Computed values

Crystal	Space group	Case	Functional	Calculated widest gap near the Fermi level [eV]	Calculated gap between filled and empty levels [eV]	measured
WSSe	P6̄m2, hexagonal	Br_Se center (site 2 of 2), 1/16 substitution	PBE+D3(BJ)	0.679	0.000	WSSe (P3m1): optical gap 1.89 eV (film, 1 layer, 4 K, reflectance contrast and photoluminescence)
Pb₂CdI₆ (lead cadmium iodide)	P3m1, trigonal	-	HSEsol	2.691	2.691	-